{"formula": "ZrCu4Sn", "sg": "F-43m", "xc": "r²SCAN", "lowest Γ-point phonon frequency excluding acoustic modes (imaginary reported as negative) [cm^-1]": 84.15}
{"formula": "ordered GaTe0.75Se0.25", "sg": "P3m1", "xc": "rVV10", "remark": "without LO-TO splitting", "highest phonon wavenumber at q = 0 (without LO–TO splitting) [cm^-1]": 270}
{"formula": "CdCuOS", "sg": "P4/nmm", "case": "+0.75% (100) biaxial strain", "xc": "SevenNet-0 (machine-learned potential)", "lowest Γ-point phonon frequency excluding acoustic modes (imaginary reported as negative) [cm^-1]": 37.37}
{"formula": "Rb2NaInF6", "sg": "I4/m", "xc": "DFT-LDA", "mean atomic volume [A^3/atom]": 15.0}
{"formula": "BeH2", "sg": "I-42d", "case": "-1.2% uniaxial strain along [100]", "xc": "GGA-PBEsol", "E_strain [meV/atom]": 0.315, "uniaxial stress (+ tensile, − compressive) [GPa]": -0.739}
{"formula": "cadmium(II) selenide", "sg": "R3m", "xc": "Stillinger-Weber (force field)", "mean atomic volume [A^3/atom]": 27.7, "experiment": "CdSe (P63mc): volume = 28.05 Å³/atom (diffraction)"}
{"formula": "LuScInF7", "sg": "Amm2", "xc": "r²SCAN", "electron band mass [m_e]": 1.22}
{"formula": "MnS", "sg": "I-4m2", "xc": "GGA-PBEsol", "magnetic moment per atom [μB per atom]": 0.00}
{"formula": "RbScTe2", "sg": "P6_3/mmc", "xc": "DFT-LDA", "compression modulus [GPa]": 37}
{"formula": "Sc2FeCuCo4C2", "sg": "I4/mmm", "case": "P = 4 GPa", "xc": "SevenNet-l3i5 (machine-learned potential)", "lowest Γ-point phonon frequency excluding acoustic modes (imaginary reported as negative) [cm^-1]": -141.9}
{"formula": "Ni7Cu", "sg": "Fm-3m", "case": "at the lattice parameters of Pd7Cu", "xc": "DFT-LDA", "magnetic moment per atom [μB per atom]": 0.50}
{"formula": "ordered BaZn2Al0.5Ga0.5Pb", "sg": "Amm2", "xc": "GGA-PBEsol", "remark": "doubtful", "D(E) averaged from about 0.2 eV below to about 0.2 eV above EF [states/eV per atom]": 0.376}
{"formula": "ordered Ta0.5Nb0.5Pt4", "sg": "P4/m", "xc": "GGA-PBEsol", "E_form [eV/atom]": -0.55}
{"formula": "L12 zirconium trialuminide", "sg": "Pm-3m", "case": "P = 6 GPa", "xc": "r²SCAN", "calculated band gap [eV]": 0.00, "experiment": "ZrAl3 (tetragonal, I4/mmm) at ambient pressure: band gap = 0 eV (a metal, no gap)"}
{"formula": "silver orthothiophosphate", "sg": "Pmn2_1", "case": "+0.5% (001) biaxial strain", "xc": "HSE", "cell length a [Å]": 7.790, "b [Å]": 6.916, "c-axis length [Å]": 6.565, "D_calc [g cm⁻³]": 4.533, "mean nearest-neighbor separation [Å]": 2.241, "smallest first-neighbour distance of phosphorus [Å]": 2.047, "experiment": "Ag3PS4 (Pmn21): a = 7.647, b = 6.858, c = 6.506 Å (diffraction, on the paper's own axes)"}
{"formula": "chalcopyrite lithium indium ditelluride", "case": "+0.8% (110) biaxial strain", "xc": "r²SCAN", "remark": "without LO-TO splitting", "highest phonon wavenumber at q = 0 (without LO–TO splitting) [cm^-1]": 311}
{"formula": "LuAgSeTe", "sg": "R-3m", "xc": "r²SCAN", "calculated lowest direct band-gap energy E_dir [eV]": 2.136}
{"formula": "RbBaSrO6Br", "sg": "R3m", "xc": "rMS-RPBEl", "electron band mass [m_e]": 0.81}
{"formula": "zirconium monotelluride", "sg": "P4/nmm", "xc": "r²SCAN+D3(BJ)", "mean atomic volume [A^3/atom]": 25.1, "experiment": "ZrTe (P-6m2): volume = 23.68 Å³/atom (diffraction)"}
{"formula": "BaAgAuF6", "sg": "C2", "case": "+6.75% shear deformation between [001] and [010]", "xc": "SevenNet-l3i5 (machine-learned potential)", "E_strain [meV/atom]": 0.559, "shearing stress (τ) [GPa]": 0.159}
{"formula": "MgPtIn", "sg": "F-43m", "xc": "GGA-PBEsol", "elastic constant C44 [GPa]": 22.70, "free-carrier plasma energy averaged over all directions [eV]": 7.107, "mean ρ0 × λ over crystal directions [10⁻¹⁶ Ω m²]": 9.730, "Poisson's ratio νH in the Hill approximation": 0.381, "aggregate compressional wave velocity VP [km/s]": 3.737, "transverse sound velocity vt of the polycrystalline aggregate [km/s]": 1.640}
{"formula": "kesterite Cu2ZnGeTe4", "case": "uniaxial strain ε = +2% along [100]", "xc": "HISS+SOC", "calculated band gap [eV]": 0.74}
{"formula": "AgPt2Cu", "sg": "Pmmm", "xc": "DFT-LDA", "D(E) averaged from about 0.2 eV below to about 0.2 eV above EF [states/eV per atom]": 0.927, "mean carrier speed at the Fermi energy [10⁵ m/s]": 3.857}
{"formula": "Lu2PbI2", "sg": "R-3m", "case": "-2.25% (0001) biaxial strain", "xc": "BEEF-vdW", "mean atomic volume [A^3/atom]": 36.0}